DFT results

LDA predicts that rock-salt lanthanum antimonide has an energy of formation of -1.26 eV per atom. Measurements on it find a formation enthalpy of -261.1 kJ/mol (300 K, direct-reaction isoperibol calorimetry).
B3LYP predicts that langasite-type CTGS has an energy of formation of -2.90 eV per atom.
revPBE+D3 gives D022 VNi3 (space group I4/mmm) an energy of formation of -0.26 eV per atom.
optB86b-vdW gives beta-KBiSe₂ an energy of formation of -0.83 eV per atom.
r²SCAN gives diiron arsenide (space group P4/nmm, tetragonal) an energy of formation of -0.03 eV per atom.
BLYP predicts that YCo₃B₂ (space group P6/mmm, hexagonal) has an energy of formation of -0.44 eV per atom.
optB88-vdW predicts that rhombohedral boron carbide (space group R3̄m, rhombohedral) has an energy of formation of -0.05 eV per atom. In the lab, it shows a formation enthalpy of -71.1 kJ/mol (298.15 K).
PBE+D3 gives Ti2Ga (space group P63/mmc) an energy of formation of -0.44 eV per atom. Measurements on it find a formation enthalpy of -117 kJ/mol (give or take 0.015, by high-temperature direct synthesis calorimetry).